Simulation summary

MEAM (force field) predicts that cubic AgZr (space group Pm-3m) has a mean atomic volume of 20.2 Å^3/atom. In the lab, AgZr (P4/nmm) shows a volume of 19.85 Å³/atom (diffraction).